Calculated properties

r2SCAN gives Hf1 Mg1 Pd2 (Fm-3m, #225) (remark: without LO-TO splitting) a highest-frequency Γ mode without LO–TO splitting of 265 1/cm. optB86b-vdW predicts that Al2 As3 Ga2 Sb1 (C2, #5) ((001) in-plane biaxial strain of -2%) has a strain energy of 7.501 meV per atom and a mean in-plane stress σ∥ (positive = tensile) of -2.450 GPa. HSE06+BSE gives zinc-blende SrO (F-43m) an Eb (lowest direct exciton) of 0.691 eV, a lowest bright exciton energy of 4.021 eV and an index of refraction at 589 nm (excitons included) of 1.982. In the lab, SrO (Fm-3m) shows a refractive index of 1.87 (average index). LDA gives Au1 Co1 O1 Sr2 (P4/mmm, #123) a density of states within about 0.2 eV of the Fermi energy of 0.506 states/eV per atom, a spin polarization near the Fermi level of -4.22 % and a maximum atom-resolved spin moment of 0.775 Bohr magnetons. PBEsol predicts that ordered InAs0.75Sb0.25 (R3m, #160) ((0001) in-plane biaxial strain of -1.5%) has a wavenumber of the lowest-lying optical phonon at the Brillouin zone centre (negative if imaginary) of 28.48 1/cm. r2SCAN gives Ge1 In1 N2 Ta4 (P-6m2, #187) (with the lattice vectors of V4InGeN2) a calculated bandgap of 0.00 eV. PBEsol gives AlCo3Pt2 (P2/m) a density of states within about 0.2 eV of the Fermi energy of 1.257 states/eV per atom, a spin polarization near the Fermi level of -54.43 %, an isotropic shear modulus μ (Hill approximation) of 97.08 GPa, a VRH-averaged elastic modulus E of 253.2 GPa, a maximum atom-resolved spin moment of 1.325 Bohr magnetons and a VRH Poisson's ratio of 0.304. SevenNet-l3i5 (machine-learned potential) gives La2PtCuP2 (P-6m2) a stiffness matrix element C44 of 39.12 GPa, a VRH Poisson's ratio of 0.319, a polycrystalline longitudinal sound velocity of 4.348 km/s, a polycrystalline transverse sound velocity of 2.240 km/s and a θD^el of 271.4 K. PBEsol predicts that Al2 Mg1 O6 Ti1 (R3, #146) has a stiffness matrix element C13 of 109.3 GPa, a stiffness matrix element C33 of 342.6 GPa, a stiffness matrix element C44 of 101.9 GPa, a VRH Poisson's ratio of 0.276, a polycrystalline longitudinal sound velocity of 9.428 km/s and a polycrystalline transverse sound velocity of 5.245 km/s. r2SCAN predicts that Ca2InO3Cl (P4/nmm) has an atomic volume of 16.1 A^3/atom. HSE06 predicts that As1 Ca4 Cs1 P2 (P4/mmm, #123) has a calculated lowest direct bandgap of 1.511 eV, a hole effective mass (harmonic mean over directions) of 0.594 m₀, a stiffness matrix element C11 of 58.69 GPa, a stiffness matrix element C12 of 12.62 GPa, a stiffness matrix element C13 of 3.68 GPa and a stiffness matrix element C33 of 24.61 GPa. r2SCAN gives Ag3HfF7 (Cm) (remark: doubtful) a hole effective mass (harmonic mean over directions) of 7.803 m₀. LDA gives Hf3NbCN3 (P4/mmm) a density of states within about 0.2 eV of the Fermi energy of 0.322 states/eV per atom. SOGGA gives HfZr3N4 (Pm-3m) a density of states within about 0.2 eV of the Fermi energy of 0.318 states/eV per atom, an isotropic shear modulus μ (Hill approximation) of 168.2 GPa, a VRH-averaged elastic modulus E of 420.4 GPa, a stiffness matrix element C11 of 632.2 GPa, a stiffness matrix element C12 of 104.2 GPa and a stiffness matrix element C44 of 123.3 GPa. MACE-MPA-0 (machine-learned potential) gives Al2 As1 O8 V1 (F-43m, #216) a bulk elastic modulus of 182 GPa. SevenNet-0 (machine-learned potential) predicts that Rb4SnP2 (R-3m) has a stiffness matrix element C44 of 3.74 GPa, a VRH Poisson's ratio of 0.332, a polycrystalline longitudinal sound velocity of 2.483 km/s, a polycrystalline transverse sound velocity of 1.244 km/s and a θD^el of 120.0 K. PET-OMat-S (machine-learned potential) gives Al1 Mo3 Nb3 Pt1 (Pmm2, #25) a bulk elastic modulus of 191 GPa. r2SCAN predicts that ordered Ta1.5Nb2.5Pt (Amm2, #38) (applied [010]–[100] shear of +1.2%) has an average nearest-neighbour interatomic distance of 2.769 Å, a shortest Pt nearest-neighbour distance of 2.737 Å and a longest center-to-vertex distance in the Pt coordination polyhedron of 3.055 Å. HISS predicts that Cu1 Ga2 Pt2 (P-3m1, #164) has a wavenumber of the lowest-lying optical phonon at the Brillouin zone centre (negative if imaginary) of 85.99 1/cm. r²SCAN+D3(BJ) gives Hf2 S4 Se2 Ti1 (P3m1, #156) (with the lattice vectors of Hf2SnS4Se2) (remark: without LO-TO splitting) a highest-frequency Γ mode without LO–TO splitting of 321 1/cm. optB86b-vdW gives CdAl4P4Se (R3m) an atomic volume of 22.0 A^3/atom. AM05 predicts that C1 N1 Nb2 Ti6 (Fm-3m, #225) has a density of states within about 0.4 eV of the Fermi energy of 0.821 states/eV per atom. DSH predicts that Cd3 S1 Se4 Zn2 (Imm2, #44) has a calculated lowest direct bandgap of 2.385 eV. HSE06 predicts that Ba3In2O5Se (P4/mmm) has a calculated bandgap of 1.48 eV. r2SCAN gives Au1 I4 Li2 Na1 (I-42m, #121) a density of 4.311 g cm⁻³, an average nearest-neighbour interatomic distance of 2.820 Å, a lattice parameter a of 6.612 Å and a mean distance between the gold site and the 4 closest atoms of 2.817 Å. MN15 predicts that B1 Ga1 In1 P3 (P3m1, #156) ((0001) in-plane biaxial strain of -0.5%) has a calculated lowest direct bandgap of 2.575 eV. LDA predicts that C2 Hf3 N2 Zr1 (P-6m2, #187) has a calculated bandgap of 0.00 eV. AM05 gives Hg1 N2 (C2/m, #12) a hole effective mass (harmonic mean over directions) of 0.491 m₀. mBEEF predicts that Cd2 Hg1 S2 Te1 (Imm2, #44) has a formation energy of -0.51 eV per atom. r2SCAN predicts that Au1 Na1 Rb1 Sb1 (Ama2, #40) (remark: without LO-TO splitting) has a highest-frequency Γ mode without LO–TO splitting of 181 1/cm. r2SCAN gives SrO2 (Cmcm) (+0.75% uniaxial strain along [001]) an atomic volume of 17.4 A^3/atom. In experiments on unstrained SrO2 (I4/mmm), the volume is 13.76 Å³/atom (diffraction). optB88-vdW predicts that S2 Se6 Te2 Ti5 (P3m1, #156) has a density of states within about 0.4 eV of the Fermi energy of 0.467 states/eV per atom.